NiAgCu5 (R3m, rhombohedral)
functional: EAM (force field)
atomic volume: 12.7 Å³ per atom

InAlSbAs (Pmm2, orthorhombic)
functional: PET-OMat-S (machine-learned potential)
atomic volume: 29.6 Å³ per atom

MnFe8Pd2Ni (Pmm2, orthorhombic), uniaxial [001] strain of +1.2%
functional: PBEsol
remark: doubtful
atomic volume: 11.7 Å³ per atom

Y3FeSn (Pm-3m, cubic)
functional: PET-OMat-S (machine-learned potential)
atomic volume: 26.7 Å³ per atom

Mg4PdPt2 (R-3m)
functional: PBEsol
atomic volume: 17.3 Å³ per atom

Hf3PtCu2Zn3 (P-62m, hexagonal)
functional: TM
atomic volume: 15.9 Å³ per atom

Mg2Ga2S5 (P-3m1, trigonal), under biaxial strain of +1% in the (0001) plane
functional: r2SCAN+D3(BJ)
atomic volume: 20.1 Å³ per atom

HfZrSnO6 (P3m1, trigonal)
functional: r2SCAN
atomic volume: 10.9 Å³ per atom

In4Al2P3Sb2As (R3), -2.25% biaxial strain in the (10-10) plane
functional: PET-OMat-S+D3(BJ) (machine-learned potential)
atomic volume: 26.1 Å³ per atom

U3Si (Pm-3m)
functional: PBEsol+SOC
atomic volume: 18.6 Å³ per atom
expt.: volume 20.52 Å³/atom (diffraction)

MnIrCoGe (F-43m, cubic)
functional: MACE-MPA-0 (machine-learned potential)
atomic volume: 13.2 Å³ per atom

Ag4NpO5 (I4/m, tetragonal)
functional: PBEsol+U
atomic volume: 14.2 Å³ per atom

ZnSiSbAs (I212121, orthorhombic)
functional: PBEsol
atomic volume: 24.1 Å³ per atom

AgGaO2 (Pna21)
functional: HSE06
atomic volume: 13.8 Å³ per atom
expt.: volume 13.59 Å³/atom (293 K, diffraction)

ScAuGa (P-6m2, hexagonal)
functional: OFR2
atomic volume: 17.9 Å³ per atom

KInO2 (R-3m, rhombohedral)
functional: LDA
atomic volume: 16.5 Å³ per atom

tritungsten carbide (Pnma, orthorhombic)
functional: PBEsol
atomic volume: 12.8 Å³ per atom

Fe2Co2Ni (R3m), -1.2% biaxial strain in the (0001) plane
functional: PBEsol
atomic volume: 10.5 Å³ per atom

Ti6Bi2P (P-62m, hexagonal)
functional: r2SCAN
atomic volume: 18.2 Å³ per atom

chalcopyrite magnesium germanium phosphide, under biaxial strain of +2% in the (001) plane
functional: PET-OMat-S (machine-learned potential)
atomic volume: 22.9 Å³ per atom

SnTiSe4 (P-42c, tetragonal), at 4.5 GPa
functional: PET-OMat-S (machine-learned potential)
atomic volume: 26.0 Å³ per atom

Ta5WCr4 (P4/mmm, tetragonal), at 3 GPa
functional: PBEsol
atomic volume: 14.6 Å³ per atom

Ta5Mn4Co (P4/mmm, tetragonal)
functional: PBEsol
atomic volume: 13.9 Å³ per atom

alpha-UH2O4
functional: r2SCAN+D3(BJ)
atomic volume: 10.6 Å³ per atom
expt.: UH2O4 (Pbca): volume 12.59 Å³/atom (diffraction)

TaNb3AsP3 (Cm), -4.5% biaxial strain in the (001) plane
functional: PET-MAD-S 1.6 (machine-learned potential)
atomic volume: 15.4 Å³ per atom

Cd8Pb (I4/mmm, tetragonal)
functional: SOGGA
atomic volume: 21.8 Å³ per atom

Sc4LiAg3 (P4/mmm, tetragonal)
functional: HSE06
atomic volume: 20.4 Å³ per atom

InGaPAs (Pmn21, orthorhombic)
functional: SCAN
atomic volume: 24.0 Å³ per atom

SrPd5Ga2 (Immm, orthorhombic)
functional: HSE06
atomic volume: 18.1 Å³ per atom

AgAuZnSiTe4 (I-4, tetragonal)
functional: PBEsol
atomic volume: 28.9 Å³ per atom

Pd4Te3SeBr8 (Cm)
functional: MACE-MPA-0+D3(BJ) (machine-learned potential)
atomic volume: 26.1 Å³ per atom

Ag2ZnAsSeS3 (Cm, monoclinic), Cm ordered phase, 67% dissimilar pairs
functional: PBEsol
atomic volume: 22.3 Å³ per atom